Crystal, Space group, Case, Functional, Atomic volume [Å^3/atom], observed
alpha-Ti, P63/mmc, +1% uniaxial strain along [1-100], GFN1-xTB (tight binding), 18.4, unstrained Ti (P63/mmc): volume = 17.66 Å³/atom (diffraction)
fluorite TiO₂, -, -, PBE, 9.4, TiO2 (P42/mnm): volume = 10.38 Å³/atom (diffraction)
Mn-Hg-Al compound Mn₁₆HgAl₁₂, "I4̄3m, No. 217", -, PBE, 14.4, -
Dy-Ni-In compound Dy₁₁Ni₄In₉, "Cmmm, No. 65", -, PBE, 23.7, -
Sc₂O₃ (scandium oxide), "P3̄m1, No. 164", -, r²SCAN, 11.1, Sc2O3 (Ia-3): volume = 11.80 Å³/atom (diffraction)
ordered HgS₀.₂Te₀.₈, "I4/mmm, No. 139", -, PBE, 27.9, -
Co-Ag compound CoAg, "R3̄m, No. 166", under an applied pressure of 12 GPa, PET-OMat-S (machine-learned potential), 13.4, -
CoPdPt₂Ge₂Si₂, "I4mm, No. 107", -, revPBE, 15.0, -
SrCaPb₂S₆ (strontium calcium lead sulfide), "I4̄2m, No. 121", -, MACE-MPA-0 (machine-learned potential), 28.1, -
Ag-Cu-Sn compound Ag₅CuSn₆, "P3̄m1, No. 164", "(0001) biaxial strain, ε = -1.5%", PBE+D3(BJ), 21.6, -
ZrGeSi₂O₈, "P2/m, No. 10", "(100) biaxial strain, ε = +1%", PBE, 9.8, -
GeSi₂O₆, "C2, No. 5", -, CHGNet 0.3.0 (machine-learned potential), 13.8, -
Pb₂TiSnO₆ (lead titanium tin oxide), "Fm3̄m, No. 225", +3% [001] uniaxial strain, CHGNet 0.3.0 (machine-learned potential), 13.4, -
CdMnO₃ (cadmium manganese oxide), "I4/mcm, No. 140", -, PBE, 10.6, -
Hf-Ni-Zn compound HfNiZn₅, "P4/mmm, No. 123", -, MACE-MPA-0 (machine-learned potential), 16.0, -
MoAs (molybdenum arsenide), "I4₁md, No. 109", -, PBE, 16.7, -
Sr₆N₂BiAs, "Fm3̄m, No. 225", -, r²SCAN, 27.6, -
Ge₇C, "C2/m, No. 12", "(001) biaxial strain, ε = +1.5%", GFN1-xTB (tight binding), 21.6, -
SnCoPF, P4/mmm, -, PBE, 17.7, -
AuIn₂Sn₂Sb (gold indium tin antimonide), "R3m, No. 160", "(0001) biaxial strain, ε = +2.4%", r²SCAN, 28.3, -
Ge4SSe7, C2, +0.5% biaxial strain in the (010) plane, r²SCAN, 27.9, -
Mg4ZrSnSi2N8, P1, -, PBEsol, 12.3, -
Ti-Mo compound TiMo, "Pm3̄m, No. 221", -, r²SCAN, 15.7, -
Cd₂Al₃GaS₈ (cadmium aluminum gallium sulfide), "C2, No. 5", "(010) biaxial strain, ε = +1.5%", r²SCAN, 22.9, -